At the r2SCAN+U level, Ca2CrNbO6 (P21/c) shows an energy of formation of -3.10 eV per atom.
At the DFT-r2SCAN level, Hf2GeO2 (P-3m1) shows an energy of formation of -2.31 eV per atom.
According to DFT-PBE, Ti4B6N (R-3m) (spin polarization neglected) has an energy of formation of -1.15 eV per atom.
According to DFT-r2SCAN, MnLiP (P4/nmm) has an energy of formation of -0.76 eV per atom.
According to r2SCAN+rVV10, Ta2Si3Te (Cmcm) has an energy of formation of -0.36 eV per atom.
At the DFT-PBEsol level, Zn8Hf4La (P6/mmm) shows an energy of formation of -0.26 eV per atom.
At the DFT-PBE level, ThPbCl6 (F222) shows an energy of formation of -1.82 eV per atom.
At the DFT-r2SCAN level, Sn3NiZr2Hf3 (P63/mcm) shows an energy of formation of -0.52 eV per atom.
According to DFT-r2SCAN, Ga5Li2 (P4/mmm) has an energy of formation of -0.11 eV per atom.
At the DFT-r2SCAN level, CoMnLaGe2 (I-4m2) shows an energy of formation of -0.58 eV per atom.
According to DFT-r2SCAN, TlPt4Cs5 (P-42m) has an energy of formation of 0.21 eV per atom.
At the DFT-PBE level, Sr2B6O11 (P1) shows an energy of formation of -2.63 eV per atom.
According to DFT-r2SCAN, NaFeBF6 (P2/c) has an energy of formation of -2.83 eV per atom.
At the r2SCAN+U level, Mn2CuF6 (P21/c) shows an energy of formation of -2.56 eV per atom.
At the DFT-PBE level, TbZrF7 (P21/m) shows an energy of formation of -3.92 eV per atom.
According to DFT-r2SCAN, Al12TiMg16 (I-43m) has an energy of formation of -0.03 eV per atom.
According to DFT-r2SCAN, CsMo2Cl7 (P21/m) has an energy of formation of -1.43 eV per atom.
At the DFT-r2SCAN level, MoW3O8 (P3m1) shows an energy of formation of -2.04 eV per atom.
At the DFT-PBE level, GaZr2 (I4/mcm) shows an energy of formation of -0.47 eV per atom. As measured, it has a formation enthalpy of -160.2 kJ/mol (powder, high-temperature direct synthesis calorimetry).
At the DFT-r2SCAN level, TlNa3 (Pm-3n) shows an energy of formation of -0.08 eV per atom.
At the DFT-r2SCAN level, VMnCuO5 (C2/c) shows an energy of formation of -1.91 eV per atom.
According to DFT-PBE, Co2YB2 (C2/c) has an energy of formation of -0.53 eV per atom.
According to HSEsol, TlRbCl2 (Fm-3m) has an energy of formation of -1.52 eV per atom.
At the DFT-r2SCAN level, AuPtLaSi2 (I4mm) shows an energy of formation of -0.86 eV per atom.
At the r2SCAN+U level, MoO3 (Cm) (spin polarization neglected) shows an energy of formation of -1.89 eV per atom. As measured, MoO3 (orthorhombic, Pnma) has a formation enthalpy of -745 kJ/mol (298 K).
At the r2SCAN+rVV10 level, Li2Ba2OTe2 (I4/mmm) shows an energy of formation of -1.86 eV per atom.
According to DFT-r2SCAN, delta-Al3Ni2 has an energy of formation of -0.64 eV per atom. Experiment gives it a formation enthalpy of -282.42 kJ/mol (298 K).
At the DFT-r2SCAN level, HgNa2GeSe4 (I-4) shows an energy of formation of -0.72 eV per atom.
At the r2SCAN+rVV10 level, ZrSe3 (P21/m) shows an energy of formation of -1.24 eV per atom.
At the r2SCAN0 level, SiO2 (Fd-3m) shows an energy of formation of -3.08 eV per atom. Measurements on it find a formation enthalpy of -905.5 kJ/mol (high cristobalite, 298 K).
According to r2SCAN+D4, NH4HPCl3 (P21) has an energy of formation of -0.63 eV per atom.
According to DFT-r2SCAN, CaSrSi2N4 (P-1) has an energy of formation of -1.40 eV per atom.